{"compound": "In2AuSbTe2", "space_group": "I-4m2, No. 119", "method": "DFT-PBEsol", "B0 [GPa]": 47}
{"compound": "intermetallic SrMgAg2In2", "space_group": "P-3m1, No. 164", "method": "HISS+SOC", "B0 [GPa]": 46}
{"compound": "intermetallic La2PdGa", "space_group": "P4/mmm, No. 123", "method": "PET-OMat-S (machine-learned potential)", "B0 [GPa]": 58}
{"compound": "NbHf3CN3", "space_group": "Amm2, No. 38", "method": "MACE-MPA-0 (machine-learned potential)", "B0 [GPa]": 276}
{"compound": "rubidium magnesium gold telluride (RbMgAuTe2)", "space_group": "Cmme, No. 67", "method": "PET-OMAD-S (machine-learned potential)", "B0 [GPa]": 18}
{"compound": "intermetallic LaNi2Ag3", "space_group": "P6/mmm, No. 191", "method": "SevenNet-l3i5 (machine-learned potential)", "B0 [GPa]": 91}
{"compound": "indium scandium oxide (InSc3O6)", "space_group": "R-3, No. 148", "method": "PET-MAD-S 1.6 (machine-learned potential)", "B0 [GPa]": 147}
{"compound": "gold palladium tin antimonide (AuPd2Sn2Sb)", "space_group": "R-3m, No. 166", "method": "DFT-PBEsol", "B0 [GPa]": 93}
{"compound": "ZnCdMg2Te2Se2", "space_group": "Pmm2, No. 25", "method": "DFT-PBEsol", "B0 [GPa]": 45}
{"compound": "NbZrGe2Sb2", "space_group": "P4mm, No. 99", "method": "MACE-MPA-0 (machine-learned potential)", "B0 [GPa]": 144}
{"compound": "MgCd2STe2", "space_group": "P3m1", "method": "PET-MAD-S 1.6 (machine-learned potential)", "B0 [GPa]": 42}
{"compound": "Mg2Ti2Pd", "space_group": "I4/mmm", "method": "PET-OMAD-S (machine-learned potential)", "B0 [GPa]": 72}
{"compound": "palladium silver arsenide (Pd2AgAs)", "space_group": "Fm-3m, No. 225", "method": "DFT-HSE06", "B0 [GPa]": 140}
{"compound": "gold zinc germanide (AuZnGe)", "space_group": "F-43m, No. 216", "method": "SevenNet-l3i5 (machine-learned potential)", "B0 [GPa]": 80}
{"compound": "Ga2SeTe2", "space_group": "Imm2", "experimental value": "Ga2SeTe2 (defect zincblende, semi-periodic 2D vacancy structures, F-43m): bulk modulus = 40.5 GPa (powder, 300 K, high-pressure X-ray diffraction in diamond anvil cell)", "method": "DFT-PBEsol", "B0 [GPa]": 27}
{"compound": "chromium cadmium gallium fluoride (CrCdGaF6)", "space_group": "P312, No. 149", "method": "LDA+U", "remark": "doubtful: it relaxed to a cell whose proportions differ from the given one's by over 8%", "B0 [GPa]": 42}